ThB6 (space group Pm-3m), -1.6% biaxial strain in the (001) plane / r2SCAN meta-GGA (remark: without LO-TO splitting) / highest-frequency Γ mode without LO–TO splitting: 1386 cm-1
willemite-II silicon nitride / HSE06 hybrid DFT / calculated minimum direct band gap: 5.660 eV; vs measured: Si3N4 (c (cubic), Fd-3m): band gap = 4.8 eV
monoclinic ZrTi3Si4 (space group Pm, No. 6) / PET-OMat-S (machine-learned potential) (remark: without LO-TO splitting) / highest-frequency Γ mode without LO–TO splitting: 427 cm-1
rhombohedral CdHgZn3S5 (space group R3m, No. 160), under biaxial strain of +1.6% in the (0001) plane / HSEsol / calculated minimum direct band gap: 1.673 eV
TaNbW2C4 (space group P2/m) / r2SCAN meta-GGA / formation energy: -0.24 eV atom⁻¹
trigonal WMoSeTe3 (space group P3m1, No. 156) / GW (G₀W₀@PBE) / calculated band gap Eg: 1.00 eV
monoclinic CrCoSn2 (space group P2/m, No. 10) / GGA-PBEsol / ⟨dNN⟩ (Cr site, 10-fold coordination): 2.651 Å
tetragonal Sr3Hf2NbO9 (space group P4/mmm, No. 123) / SevenNet-0 (machine-learned potential) / G_Hill: 79.19 GPa / E_VRH: 204.6 GPa / elastic stiffness c11: 313.2 GPa / elastic stiffness c12: 84.93 GPa / elastic stiffness c13: 90.47 GPa / elastic stiffness c33: 316.6 GPa
hexagonal Cu3S2Se (space group P-6m2, No. 187), ε = +2.4% along [0001], all other strain components zero / rev-vdW-DF2 / density of states within about 0.4 eV of the Fermi energy: 0.309 states/eV per atom
tetragonal Be12Hf (space group I4/mmm, No. 139) / PET-OMat-S (machine-learned potential) (remark: without LO-TO splitting) / highest-frequency Γ mode without LO–TO splitting: 800 cm-1
tetragonal manganese sulfide (space group I-4m2, No. 119), under biaxial strain of -2.25% in the (001) plane, other dimensions fixed / GGA-PBE / average nearest-neighbor distance: 2.338 Å / min. Mn–1NN distance: 2.338 Å / d_max from Mn to its first coordination shell: 2.338 Å
hexagonal KSrCO3F (space group P-6m2, No. 187) / HSE06 hybrid DFT / calculated band gap Eg: 5.81 eV; vs measured: optical gap = 6.36 eV (single crystal, UV transmission cut-off wavelength)